Computed values

We ran r²SCAN on B2 NiMn and found that its volume is 12.5 Å³ per atom. In the lab, it shows a volume of 13.23 Å³/atom (diffraction).
When tetragonal NaAgAl2S4 in I-4 (ε_biax = +1% in the (001) plane) is calculated with HSE06, the calculated band gap is 3.53 eV.
When orthorhombic ordered Sn0.1Ge0.3Si0.6 in Imm2 (ε_biax = -1.5% in the (100) plane) is calculated with PBEsol (remark: without LO-TO splitting), the top optical phonon is 485 cm⁻¹.
We ran PET-MAD-S 1.6 (machine-learned potential) on tetragonal ordered In0.8Ga0.2Sb in I-4 and found that its bulk modulus is 44 GPa.